Simulation summary

r2SCAN gives MoAlB MAB phase (Cmcm) a formation energy of -0.48 eV per atom. When it is measured, the formation enthalpy is -132 kJ/mol (layered orthorhombic MoAlB, ceramic, 298 K, thermal analysis and calorimetry with literature data for MoB and Al).